Simulation summary

Hf2ZrNbO8 (Pmm2) / SevenNet-l3i5 (machine-learned potential) / mean atomic volume: 11.4 Å³ per atom
ordered Sc0.5Al0.5N (I41/amd), +1.6% (001) biaxial strain / SevenNet-0 (machine-learned potential) / mean atomic volume: 10.4 Å³ per atom
InGa2Sb3As2P4 (P1) / PET-MAD-S 1.6 (machine-learned potential) / compression modulus: 46 GPa
ordered Cd0.5Zn0.5Se0.5Te0.5 (R3m) / MACE-MPA-0 (machine-learned potential) / ΔHf: -0.58 eV atom⁻¹
Ta3VO10 (Amm2) / PET-OMat-S (machine-learned potential) (remark: without LO-TO splitting) / maximum zone-center phonon frequency (no LO-TO splitting): 1004 cm^-1
SnMgO2 (P4/nmm) / LDA / ΔHf: -1.89 eV atom⁻¹
fluorite TiO2 / PET-OMat-S (machine-learned potential) (remark: without LO-TO splitting) / maximum zone-center phonon frequency (no LO-TO splitting): 549 cm^-1; vs experiment: TiO2 (rutile, P42/mnm): highest zone-centre phonon 826 cm⁻¹ (Raman-active B2g mode)
ordered LiTa0.5Nb0.5O3 (R3) / HSE06@PBE / calculated energy band gap: 5.46 eV
Ge8SSe7 (Pm), +2.4% biaxial strain in the (001) plane / HSE06@PBE / calculated lowest direct bandgap: 1.592 eV
HgTe (P3221), +2% (0001) biaxial strain / PBE / mean atomic volume: 35.2 Å³ per atom; vs experiment: unstrained HgTe (F-43m): volume 33.85 Å³/atom (diffraction)
γ-TiCu / EAM (force field) / mean atomic volume: 14.8 Å³ per atom; vs experiment: volume 14.22 Å³/atom (diffraction)
In3As2P (P3m1) / HSE06 / calculated lowest direct bandgap: 0.709 eV; vs experiment: In3As2P (alloy, F-43m): band gap 0.7 eV (0 K, transmission edge and photoluminescence)
ordered HfS0.5Se1.5 (P3m1) / MACE-MPA-0+D3(BJ) (machine-learned potential) / mean atomic volume: 23.3 Å³ per atom
TiPdZn2 (Fm-3m), +0.8% uniaxial strain along [110] / PBEsol / D_calc: 8.384 g/cm^3 / average nearest-neighbour interatomic distance: 2.633 Å / shortest Zn–X distance (X in the first shell): 2.633 Å / distance from Zn to its farthest first-shell neighbor: 2.641 Å / average strain perpendicular to the loading direction: -0.282 %
Sc4AsN3 (Cm) / PET-MAD-S 1.6 (machine-learned potential) / ΔHf: -1.65 eV atom⁻¹
MoSTe, freestanding sheet, isotropic in-plane strain of +3% / PET-MAD-S 1.6 (machine-learned potential) / energy difference ΔE with respect to the unstrained lattice: 22.17 meV per atom / mean normal membrane stress (tension positive): 3.459 N/m